Computed values

dibismuth tritelluride, 2D sheet, biaxially strained in plane by +1% | SevenNet-l3i5 (machine-learned potential) (remark: without LO-TO splitting) | highest-frequency Γ mode without LO–TO splitting: 137 cm^-1
Cs2Co3ZrF12 (R-3m) | PBE+U | cell parameter a: 7.519 Å | c: 19.61 Å
cubic perovskite CsCaBr3 (Pm-3m), at 1.5 GPa | HSE06 | calculated direct band gap: 5.917 eV
lanthanum orthoniobate (Cmmm) | PBEsol | calculated direct band gap: 2.411 eV; vs observed: LaNbO4 (monoclinic fergusonite, C2/c): band gap = 4.35 eV (powder, UV-vis diffuse reflectance)
Hg2GaAlO4 (P-3m1) | PBE (remark: without LO-TO splitting) | highest-frequency Γ mode without LO–TO splitting: 575 cm^-1
VSnSe4 (P-3m1), on the lattice of TaSnSe4 | r2SCAN+rVV10 | net spin moment: 0.2 μB per atom
NaSb (P4/mmm), at the lattice parameters of NaBi | SCAN | calculated electronic band gap: 0.0 eV; vs observed: unstrained NaSb (P21/c): band gap = 0.82 eV
ordered SnS0.5Te0.5 (Pm), (010) biaxial strain, ε = -1.5% | PBEsol | cell parameter a: 4.375 Å | cell parameter along the b axis: 4.271 Å | c: 6.112 Å | density ρ: 5.803 g/cm³ | mean NN distance: 2.763 Å | shortest center-to-vertex distance in the S coordination polyhedron: 2.630 Å
GaAl3Sb4 (I212121) | LDA | mean atomic volume: 29 Å3/atom
SnSi2O6 (C222), under an applied pressure of 2.5 GPa | PBE | cell parameter a: 5.215 Å | cell parameter along the b axis: 9.435 Å | c: 5.875 Å | density ρ: 3.112 g/cm³ | mean NN distance: 1.654 Å | shortest center-to-vertex distance in the Sn coordination polyhedron: 1.937 Å
ordered Hf0.375Zr0.625N (P3m1) | MACE-MPA-0 (machine-learned potential) | shear modulus (VRH average): 145.7 GPa | Young's modulus E in the Hill approximation: 364.7 GPa | elastic stiffness coefficient c11: 454.1 GPa | elastic stiffness coefficient c12: 135.0 GPa | elastic stiffness coefficient c13: 131.6 GPa | elastic stiffness coefficient c33: 499.7 GPa
NaSrGa6 (P4/mmm) | PBE | calculated electronic band gap: 0.0 eV
CsLuS2O8 (C2/m), +0.5% biaxial strain in the (100) plane | MACE-MPA-0+D3(BJ) (machine-learned potential) | mean atomic volume: 18 Å3/atom
Mo2ZrCN2 (I4/mmm) | PBEsol | mean atomic volume: 11 Å3/atom
Al4Te2SeS (P3m1) | PBE+D3(BJ) | mean atomic volume: 27 Å3/atom
Ni2PdSn (Fm-3m), at the lattice parameters of Ni2CuSn | PW91 | net spin moment: 0.0 μB per atom
PtNiSi (F-43m) | r2SCAN (remark: doubtful: the cell is unstable against strain in DFT) | elastic stiffness coefficient c11: 197.9 GPa | elastic stiffness coefficient c12: 187.9 GPa | elastic stiffness coefficient c44: -28.32 GPa
ordered Sn0.5Si0.5O2 (C2), +1% uniaxial deformation along [001] | PBEsol | effective mass of electrons: 0.64 mₑ
GeSiC (Imm2), (001) biaxial strain, ε = -1% | PET-OMat-S (machine-learned potential) | energy difference ΔE with respect to the unstrained lattice: 1.754 meV atom⁻¹ | average in-plane stress (σ_xx + σ_yy)/2 (tensile > 0): -1.877 GPa
YBi2O4Cl (P4/mmm) | PBE | orientationally averaged effective hole mass (harmonic average): 0.937 mₑ | shear modulus (VRH average): 33.49 GPa | Young's modulus E in the Hill approximation: 86.11 GPa | elastic stiffness coefficient c11: 161.8 GPa | elastic stiffness coefficient c12: 84.17 GPa
Ca2SnTiO6 (P4/mmm) | MACE-MPA-0 (machine-learned potential) (remark: without LO-TO splitting) | highest-frequency Γ mode without LO–TO splitting: 792 cm^-1
L10 MnIr | LDA | density of states N(E) averaged over approximately E_F ± 0.4 eV: 1.052 states/eV per atom | highest spin moment of any atom: 1.985 μ_B
ScInN2 (R-3m), -1.5% uniaxial strain along [0001] | PBE (remark: doubtful) | orientationally averaged effective hole mass (harmonic average): 0.631 mₑ
double perovskite Ba2CaTeO6, under an applied pressure of 6 GPa | r2SCAN+SOC | effective mass of electrons: 0.50 mₑ
Pb2ZnSn2Te5 (P4mm) | r2SCAN | density ρ: 7.283 g/cm³ | mean NN distance: 3.037 Å | cell parameter a: 4.401 Å | c: 15.95 Å | Zn-site bond length averaged over the 6 nearest neighbours: 3.045 Å
MgPb3O4 (I4mm), (001) biaxial strain, ε = +0.75% | rev-vdW-DF2 (remark: doubtful) | orientationally averaged effective hole mass (harmonic average): 3.784 mₑ
BiSbSe3, sheet, -1.2% biaxial strain in its plane | SevenNet-l3i5+D3(BJ) (machine-learned potential) | energy difference ΔE with respect to the unstrained lattice: 1.776 meV atom⁻¹ | mean normal membrane stress (tension positive): -0.842 N/m
σ-Ta2Al, -1% uniaxial deformation along [110] | PBEsol | mean atomic volume: 17 Å3/atom
W3VSi8 (C2/m) | PET-OMat-S (machine-learned potential) | shear modulus (VRH average): 154.0 GPa | Young's modulus E in the Hill approximation: 368.9 GPa
Ca2Cr2O5 (Pbam), (001) biaxial strain, ε = +1% | PBEsol (remark: not the ground state) | mean atomic volume: 12 Å3/atom
cesium scandium double molybdate (P-3m1), uniaxial ε_[1-100] = +1%, ε_⊥ = 0 | PBE | mean NN distance: 1.933 Å | shortest center-to-vertex distance in the Sc coordination polyhedron: 2.107 Å | longest Sc–neighbour distance in the first coordination sphere: 2.113 Å
Al4TeSe2S, 2D sheet, uniaxial ΔL/L_0 = +1% along the in-plane direction orthogonal to a shortest lattice vector | PBEsol (remark: doubtful) | ionisation energy: 5.3 eV